Calculations on RuCuIn [P4/nmm] with vdW-DF-cx yield a DOS near EF (about ±0.2 eV) of 0.642 states/eV per atom.
With r2SCAN+D3(BJ)-ATM, we obtain for FrRb₂TaO₄ [I-42m, #121] ((001)-plane biaxial strain: +2%) a volume of 24 Å3/atom.
With PET-OMat-S (machine-learned potential), we obtain for InGaN₂ [P-4m2, #115] ((100)-plane biaxial strain: +2%) a strain-induced change in total energy of 10.05 meV atom⁻¹ and a direction-averaged in-plane stress σip (positive for tension) of 5.702 GPa.
Calculations on SnAgGe [F-43m, #216] (with the lattice vectors of SnPtGe) with r2SCAN meta-GGA yield a DOS near EF (about ±0.2 eV) of 0.483 states/eV per atom.
Calculations on IrNiSi₂ [Pmc2₁, #26] with PBEsol+DMFT yield a theoretical band gap of 0.0 eV.
Calculations on ZnO2 [Pa-3] (+1% biaxial strain in the (001) plane) with DFT (PBEsol) yield a lowest Γ-point phonon frequency excluding acoustic modes (imaginary reported as negative) of 124.3 cm-1.
Calculations on Cs2RbKI4 [Cmmm] with DFT-LDA (remark: doubtful: it includes the strain energy of another functional's geometry) yield a ΔE_mix vs. Cmmm Rb₃KI₄ and Cmmm Cs₃KI₄ of 12.62 meV atom⁻¹.
With DFT-LDA, we obtain for alpha-AgGaO₂ (under uniaxial strain of -1% in the [0001] direction) a volume of 12 Å3/atom. In experiments on unstrained AgGaO2 (Pna21), the volume is 13.59 Å³/atom (293 K, diffraction).
With PET-MAD-S 1.6 (machine-learned potential), we obtain for In₄SnS₃ [I4/mmm, #139] a bulk modulus B of 57 GPa.
Calculations on Au₃PSSe₃ [Cm, #8] with r2SCAN meta-GGA yield a lowest Γ-point phonon frequency excluding acoustic modes (imaginary reported as negative) of 26.40 cm-1.
With PET-MAD-S 1.6 (machine-learned potential), we obtain for Mg₆Pd₂Ga [P-3m1, #164] a lowest Γ-point phonon frequency excluding acoustic modes (imaginary reported as negative) of 22.24 cm-1.
With HSE06 hybrid DFT, we obtain for LaInCu₂O₄ [P2/m, #10] (remark: doubtful: it includes the strain energy of another functional's geometry) a ΔE_mix vs. R-3m LaCuO₂ and R-3m InCuO₂ of 68.96 meV atom⁻¹.